tapiolite-(Mn) (manganese(II) tantalate), same cell size and shape as MgTa2O6; PBE+U; maximum site-projected spin moment 4.460 μ_B
stannic sulfide (SnS2) (space group I-42d); PBE+D3(BJ); energy per atom referenced to the P63mc structure 113.2 meV per atom
barium vanadium oxide BaV2O4 (space group Pca2_1); PBE+U; a 12.92 Å; b lattice parameter 5.123 Å; c 5.839 Å
barium scandium tantalum oxide Ba2ScTaO6 (space group Pmm2); GGA-PBEsol; average volume per atom 13.8 Å3/atom
tin zirconium sulfide SnZrS4, two-dimensional crystal; LDA; conduction band minimum below the vacuum level 5.53 eV
Pb4Ge3Sn (space group Pmm2); LDA; average DOS within approximately ±0.2 eV of the Fermi level 0.208 states/eV per atom
Sc4AlGaN6 (space group P4/nmm), -0.75% biaxial strain in the (100) plane; GGA-PBEsol; E_strain 1.967 meV per atom; average in-plane stress (tensile positive) -3.797 GPa
Cd-Pd compound CdPd (space group Pm-3m); LDA; calculated energy band gap 0.00 eV
barium gold vanadium oxide Ba4AuVO6 (space group Cmcm); PBE+U; formation energy -2.48 eV atom⁻¹
rock-salt sodium iodide, -1.5% [111] uniaxial strain; MACE-MPA-0 (machine-learned potential); average volume per atom 34.7 Å3/atom; vs expt.: unstrained NaI (Fm-3m): volume = 33.90 Å³/atom (diffraction)
berlinite AlPO4 (space group P3121); GGA-PBE; average volume per atom 13.8 Å3/atom; vs expt.: volume = 12.89 Å³/atom (diffraction)
hafnium zirconium tin oxide Hf2ZrSnO8 (space group R3m); MACE-MPA-0 (machine-learned potential); formation energy -3.09 eV atom⁻¹